Calculated properties

GGA-PBE predicts that Sr2TaTiO6 in Fm-3m has a volume of 12.9 Å³ per atom. GGA-PBEsol predicts that the (100) surface of ThOSe in P4/nmm (10.0 Å film) has a surface energy of 1.15 J/m². DFT-LDA predicts that Pb4TeSe3 in R3m has a shear modulus (Hill average) of 21.52 GPa, a Young's modulus (Hill average) of 55.89 GPa, an elastic constant C11 of 84.42 GPa, an elastic constant C12 of 29.99 GPa, an elastic constant C13 of 33.89 GPa and an elastic constant C33 of 57.21 GPa. PBE+D3(BJ) predicts that a sheet of Ga2TeSe in No. 156 (1 layer) has a calculated band gap of 1.23 eV. In experiments on GaTe0.5Se0.5 (alloy, monoclinic, C2/m), the band gap is 1.8 eV (nanostructure, photoluminescence).